DFT-HSE06 gives InAl3As4 (space group Amm2) a ΔE vs. Pmm2 order of 8.277 meV per atom. r2SCAN+rVV10 predicts that WPtS$_{4}$ (space group P-3m1, No. 164) has an atomic volume of 18.8 Å^3/atom. DFT-HSE06 predicts that NaBiS$_{2}$ (space group R-3m, No. 166) (initial symmetry P-3m1) has a calculated band-gap energy of 2.15 eV. Experimentally, NaBiS2 (alloy, Fm-3m) has a band gap of 1.4 eV (nanostructure, optical absorption). vdW-DF3-opt1 predicts that TaWV2C4 (space group C2/m) (remark: doubtful: it includes the strain energy of another functional's geometry) has an E$_{form}$ of -0.41 eV per atom. PET-OMAD-S (machine-learned potential) gives Ti$_{4}$SnC$_{2}$Se (space group P-6m2, No. 187) an E$_{form}$ of -1.01 eV per atom. DFT-r2SCAN gives AuCu (space group Pm-3m, No. 221) ((001) biaxial strain, ε = +2.4%) a calculated band-gap energy of 0.00 eV. DFT-HSE06 predicts that TiV$_{2}$Fe (space group Immm, No. 71) (remark: without LO-TO splitting) has a highest Γ-point phonon frequency of 341 cm⁻¹. HISS predicts that Sc2PdCu2 (space group I4/mmm) has a D(E) averaged from about 0.2 eV below to about 0.2 eV above E$_{F}$ of 0.375 states/eV per atom. r2SCAN+D3(BJ) predicts that ZrPt$_{2}$SSe$_{5}$ (space group P3m1, No. 156) has an atomic volume of 22.1 Å^3/atom. DFT-HSE06 predicts that Cd$_{4}$GeSiO$_{8}$ (space group P2/m, No. 10) has a m$_{e}$* of 0.23 m0. DFT-HSE06 predicts that LaPdAl (space group C2/m, No. 12) has a D(E) averaged from about 0.2 eV below to about 0.2 eV above E$_{F}$ of 0.397 states/eV per atom. SevenNet-l3i5 (machine-learned potential) predicts that La$_{2}$NOCl (space group P3m1, No. 156) (remark: without LO-TO splitting) has a highest Γ-point phonon frequency of 497 cm⁻¹. DFT-HSE06 gives TaPd2In (space group P4/mmm) (on the lattice of ZrPd2In) a bulk modulus K of 107 GPa. DFT-HSE06 predicts that SnSe2 (space group Pbca) has a calculated band-gap energy of 0.00 eV. Experimentally, SnSe2 (P-3m1) has a band gap of 1.23 eV (piezoreflectance and absorption). DFT-HSE06 predicts that Mn$_{3}$FeCo$_{2}$Ni$_{6}$ (space group Pmm2, No. 25) ((001) in-plane biaxial strain of +2%, no out-of-plane cell relaxation) has a calculated band-gap energy of 0.00 eV. r2SCAN0 gives wurtzite MgTe (space group P63mc) a calculated lowest direct band-gap energy E$_{dir}$ of 4.410 eV. Measurements on it find a band gap of 3.49 eV (β, wurtzite, direct). MACE-MPA-0 (machine-learned potential) gives MgHfRh4Zn2 (space group I4mm, #107) a bulk modulus K of 166 GPa. LAK predicts that Rb2SiAsP (space group Ima2) has a m$_{e}$* of 0.64 m0. DFT-PBEsol gives La$_{2}$ScAlO$_{6}$ (space group C2/m, No. 12) a directionally averaged hole effective mass (harmonic mean) of 1.453 m0. PBEsol+DMFT predicts that Hf$_{2}$VS$_{6}$ (space group R-3, No. 148) ((0001) in-plane biaxial strain of +3%, no out-of-plane cell relaxation) has a maximum dynamically screened moment of a d shell in the paramagnetic state of 1.140 μB, a maximum equal-time d-shell moment of 1.921 μB and a mass enhancement m*/m of 2.118. PET-OMat-S (machine-learned potential) gives MnAu2Sn (space group Fm-3m) (remark: without LO-TO splitting) a highest Γ-point phonon frequency of 121 cm⁻¹. DFT-PBEsol predicts that Ag2GeS3 (space group Cc) (+1.5% biaxial strain in the (001) plane) (remark: doubtful: the gap is so narrow that the bands may be inverted) has a directionally averaged hole effective mass (harmonic mean) of 0.201 m0. DFT-PBEsol gives Mg$_{2}$SbN$_{3}$ (space group C2/c, No. 15) a lowest zone-center optical phonon frequency (negative if imaginary) of 140.5 cm⁻¹. HSE12s predicts that AuGeSb (space group F-43m, No. 216) (uniaxially strained by +3% along [110], zero transverse strain) has a D(E) averaged from about 0.2 eV below to about 0.2 eV above E$_{F}$ of 0.208 states/eV per atom and a mean carrier speed at the Fermi energy of 8.489 10⁵ m/s. PBEsol+DMFT predicts that Nb3Au (space group Pm-3n) has a maximum dynamically screened moment of a d shell in the paramagnetic state of 0.193 μB, a maximum equal-time d-shell moment of 1.757 μB and a mass enhancement m*/m of 1.163. DFT-PBEsol gives Cu2Co8In5Ga (space group I4/mmm) a magnetic moment per atom of 0.15 μB per atom. SCAN+rVV10 predicts that FeCoAl2 (space group P4/mmm) (remark: doubtful) has an atomic volume of 11.5 Å^3/atom. DFT-HSE06 predicts that PtI$_{2}$Br (space group C2/c, No. 15) ((001) biaxial strain, ε = -2%) has an atomic volume of 34.6 Å^3/atom. DFT-r2SCAN predicts that ZnO$_{2}$ (space group Pa-3, No. 205) (ε_[110] = +1%, uniaxial) has a spectral reflectance at 589 nm of 11.10 %, a refractive index at a wavelength of 589 nm of 1.999, a k at 589 nm of 0.000, a refractive index at a wavelength of 193 nm of 2.419 and a k at 193 nm of 0.318. DFT-HSE06 predicts that Sc$_{2}$BiSe (space group R3m, No. 160) (remark: doubtful: it includes the strain energy of another functional's geometry) has an E$_{form}$ of -1.23 eV per atom. MACE-MPA-0 (machine-learned potential) predicts that Mg$_{3}$Cd$_{2}$HgSe$_{6}$ (space group P3m1, No. 156) (under 8 GPa pressure) has an atomic volume of 25.1 Å^3/atom. DFT-PBEsol predicts that SbGaO$_{3}$ (space group Pm-3m, No. 221) has a calculated lowest direct band-gap energy E$_{dir}$ of 1.147 eV.